Benchmark for CaMnBi2 (P4/nmm)

Lattice constant c: experiment: 11.069 Å (295 K, neutron powder diffraction) | calculated: PBEsol 10.53 Å